First-principles data

[r²SCAN] In₅PdLa (P4/mmm): average volume per atom = 25 Å3/atom
[r²SCAN] AgCd2GaS4 (I-42m): average volume per atom = 23 Å3/atom [expt.: AgCd2GaS4 (Pmn21): volume 23.30 Å³/atom (293 K, diffraction)]
[r²SCAN] Rb8Li8Mg7TiO16 (P1): average volume per atom = 15 Å3/atom
[r²SCAN] La7Ni16 (I-42m): average volume per atom = 16 Å3/atom [expt.: volume 17.06 Å³/atom (diffraction)]
[HSE] thallium metavanadate (Pbcm): average volume per atom = 18 Å3/atom
[r2SCAN+D4] Ta₂ScS₆ (C2/m): average volume per atom = 21 Å3/atom
[r²SCAN] tungsten digermanide (Pnma): average volume per atom = 16 Å3/atom
[r2SCAN+rVV10] ZnGaSbTe (Pmn21): average volume per atom = 28 Å3/atom